| crystal | space group | system | theory | remark | result | experiment |
|---|---|---|---|---|---|---|
| TaC | Immm | - | r2SCAN meta-GGA | - | calculated band gap Eg 0.00 eV | - |
| Pb2CGe(10-10) | P63mc | thickness t = 10.7 Å | DFT (PBEsol) | - | vacuum work function 4.26 eV | - |
| ordered GaTe0.5Se0.5 | - | neutral Se_Te center in a sheet, 36-atom simulation cell | HSE06 hybrid DFT | - | calculated max. energy gap near EF 2.298 eV; calculated electronic gap between occupied and empty levels 2.298 eV | - |
| GaB5As6 | Cm | Ge_As center (site 5 of 6), substitution level 1/18 | DFT-LDA | - | calculated max. energy gap near EF 0.252 eV; calculated electronic gap between occupied and empty levels 0.000 eV | - |
| body-centered tetragonal Sn | I4/mmm | - | DFT (PBEsol) | - | DOS near EF (about ±0.2 eV) 0.539 states/eV per atom; average Fermi velocity 14.88 10⁵ m/s | - |
| YNbO4 | P2/c | - | DFT (PBE) | doubtful: it includes the strain energy of another functional's geometry | formation energy -3.16 eV/atom | - |
| Mn2GaB(010) | Pmn21 | thickness t = 12.9 Å | DFT (PBEsol) | - | DOS near EF (about ±0.2 eV) 0.670 states/eV per atom; spin polarisation near the Fermi level 12.51 %; largest single-site spin moment (m_max) 2.675 μB | - |
| xenotime-type LuPO4(110) | - | thickness t = 4.8 Å | r2SCAN meta-GGA | - | mean nearest-neighbour (NN) spacing 1.655 Å; film thickness measured between the outermost atomic centers 4.238 Å; smallest interatomic separation 1.522 Å | - |
| AgAl(10-11) | R-3m | thickness t = 10.2 Å | PW91 | - | surface energy per unit area 0.89 J/m² | - |
| CaFCl | P63/mmc | - | DFT (PBE) | - | formation energy -3.12 eV/atom | - |
| MoSSe | P3m1 | nanosheet, 1L | rVV10 | doubtful | CBM depth below vacuum 3.89 eV | - |
| wurtzite InSb(10-10) | - | thickness t = 4.0 Å | LAK | doubtful: it includes the strain energy of another functional's geometry | surface energy per unit area 0.32 J/m² | - |
| Hf2CN | P-3m1 | - | DFT (PBEsol) | - | DOS near EF (about ±0.4 eV) 0.299 states/eV per atom | - |
| LaIr2As2(110) | P4/nmm | thickness t = 8.7 Å | PW91 | doubtful: it includes the strain energy of another functional's geometry | surface energy per unit area 0.90 J/m² | - |
| Ga2AlPAs2(11-20) | P3m1 | thickness t = 4.0 Å | HSE06@PBE | - | calculated direct gap Eg,dir 2.603 eV | - |
| KInS2 | R-3m | - | PBE0@PBE | - | calculated max. energy gap near EF 3.415 eV; calculated electronic gap between occupied and empty levels 3.415 eV | - |
| BeCdSi2P4 | I-4 | neutral V_Be center, 32-atom simulation cell | DFT (PBE) | doubtful: the moment doesn't fit the electron count, so bands are partly filled on this k-mesh | net magnetic moment of the simulation cell (spin only) 1.109 μB; largest single-site spin moment (m_max) 0.091 μB | - |
| Y2O3 | Pbcn | - | DFT (PBEsol) | - | incompressibility 157 GPa | Y2O3 (Ia-3): bulk modulus 146 GPa (powder, equation of state) |
| WMoGeSi3 | Amm2 | - | DFT (PBE) | - | polycrystalline shear modulus in the Voigt-Reuss-Hill approximation 172.2 GPa; VRH-averaged elastic modulus E 401.2 GPa | - |
| As4P | Cm | neutral V_As center (site 3 of 8), phosphorus-rich, 30 atoms/cell | DFT (PBE) | doubtful: it includes the strain energy of another functional's geometry | formation energy E_f 0.81 eV | - |
| B1 ZnO | - | - | PBE0@PBE | - | calculated direct gap Eg,dir 4.136 eV | ZnO (P63mc): band gap 3.37 eV (powder, 10 K, photoluminescence) |
| BeZnO2(110) | I-42d | thickness t = 9.0 Å | HSE06@PBE | - | calculated band gap Eg 4.58 eV | - |
| WN2 | P-6m2 | - | r2SCAN meta-GGA | - | polycrystalline shear modulus in the Voigt-Reuss-Hill approximation 241.5 GPa; VRH-averaged elastic modulus E 596.9 GPa; second-order elastic constant C11 619.6 GPa; second-order elastic constant C12 196.3 GPa; second-order elastic constant C13 201.0 GPa; second-order elastic constant C33 1034 GPa | - |
| InGaSb2 | Cm | (010) surface, 11.4 Å film | DFT-LDA | - | vacuum work function 4.50 eV | - |